Calculated properties

* Al6TeSe2S3 (P3m1): r2SCAN+D3(BJ) theoretical minimum direct energy gap 1.702 eV
* CuInCr4Se8 (F-43m), spins up-up-down-down: HSE12s theoretical minimum direct energy gap 1.067 eV, maximum atom-resolved spin moment 3.122 μB
* Sc2OIBr (C2/m), in the Y2OIBr lattice: vdW-DF2 (remark: doubtful: the gap is so narrow that the bands may be crossed or inverted) theoretical minimum direct energy gap 0.110 eV
* KAuS2 (Cmcm): HSE06 hybrid DFT theoretical minimum direct energy gap 2.331 eV, hole effective mass (harmonic mean over directions) 1.183 mₑ
* calcium scandate (Pnma), under uniaxial strain of +4.5% in the [010] direction, other dimensions fixed: DFT (PBEsol) theoretical minimum direct energy gap 3.441 eV
* Ag3PO4 (P-43m): r2SCAN meta-GGA theoretical minimum direct energy gap 1.500 eV
* Bi2TaPO8 (P2/c): LC-ωPBE theoretical minimum direct energy gap 10.39 eV
* Sb4S3Se2Te (P3m1): HSE06+D3(BJ) theoretical minimum direct energy gap 0.716 eV
* carbon diselenide (Pa-3), pressurized to 1.5 GPa: GW (G0W0@PBE) theoretical minimum direct energy gap 3.799 eV
* Ga3BP4 (I-42m), at 12 GPa: HSE06 hybrid DFT theoretical minimum direct energy gap 1.722 eV
* SrMgSn2O6 (R3): DD-RSH-CAM theoretical minimum direct energy gap 5.714 eV
* B20 RuGe (P213), +0.75% uniaxial strain along [001]: r2SCAN meta-GGA theoretical minimum direct energy gap 0.292 eV; vs expt.: unstrained RuGe (B20 cubic, P213): band gap = 0.15 eV (ceramic, electrical resistivity)
* Cs2SnCl2At2 (I4/mmm), pressurized to 0.5 GPa: HSE06 hybrid DFT theoretical minimum direct energy gap 2.040 eV, hole effective mass (harmonic mean over directions) 0.306 mₑ
* Cs2UO2Cl4 (C2/m), +1.5% biaxial strain in the (001) plane: HSE06 hybrid DFT theoretical minimum direct energy gap 4.217 eV
* lithia (Pnma), pressurized to 12 GPa: HSE06 hybrid DFT theoretical minimum direct energy gap 8.773 eV, hole effective mass (harmonic mean over directions) 1.403 mₑ
* C10H10Cl2HgN6O2 (P-1): evGW@r2SCAN theoretical minimum direct energy gap 6.011 eV
* InScN2 (P-3m1): HSE06 hybrid DFT theoretical minimum direct energy gap 2.094 eV
* Ga4TeS3 (Pm): LC-ωPBE theoretical minimum direct energy gap 6.698 eV
* MgZn2Cl6 (C2/m), -2.25% equibiaxial strain in (001), other strain components zero: vdW-DF-cx theoretical minimum direct energy gap 4.976 eV
* Ca4PSe2Cl (I4/mmm): HSE06 hybrid DFT theoretical minimum direct energy gap 2.484 eV, GH 31.42 GPa, Hill-averaged Young's modulus 76.64 GPa, C11 111.6 GPa, C12 20.75 GPa, C13 20.07 GPa
* stannite Cu2HgSiTe4 (I-42m), pressurized to 2 GPa: DFT (PBEsol) (remark: doubtful: the gap is so narrow that the bands may be crossed or inverted) theoretical minimum direct energy gap 0.137 eV
* C4H12I6O4Ta2 (P-1): HSE06+D3 theoretical minimum direct energy gap 2.436 eV
* RhBiTe (P213), pressurized to 3 GPa: TASK theoretical minimum direct energy gap 0.583 eV
* K2NaLaF6 (I4/m): M05 theoretical minimum direct energy gap 9.267 eV
* AGS (R-3m): HISS theoretical minimum direct energy gap 2.807 eV, hole effective mass (harmonic mean over directions) 0.547 mₑ; vs expt.: AgGaS2 (I-42d): band gap = 2.73 eV (direct)
* Sr2ZrTiO6 (P21/c): MS1 theoretical minimum direct energy gap 3.205 eV
* zirconium titanate (Pmmm), uniaxially strained by -1.2% along [010]: rSCAN theoretical minimum direct energy gap 2.202 eV; vs expt.: unstrained ZrTiO4 (alloy, Pbcn): band gap = 3.65 eV (diffuse reflectance at room temperature)
* MgGeZnSe3 (P3m1), pressurized to 0.5 GPa: r2SCANh theoretical minimum direct energy gap 1.791 eV
* Au2CdGeS4 (Pmn21), +1.6% biaxial strain in the (100) plane: TM theoretical minimum direct energy gap 1.490 eV
* LiLu2NbO6 (P21/c), +1.6% equibiaxial strain in (010), other strain components zero: HSE06 hybrid DFT theoretical minimum direct energy gap 5.284 eV, elastic strain energy 3.855 meV atom⁻¹, mean biaxial stress (tension positive) 3.196 GPa
* CsKH2I4 (I422): HSE06 hybrid DFT theoretical minimum direct energy gap 4.649 eV, hole effective mass (harmonic mean over directions) 0.921 mₑ
* Ba2TiSnS6 (P4mm): HSE06 hybrid DFT theoretical minimum direct energy gap 0.713 eV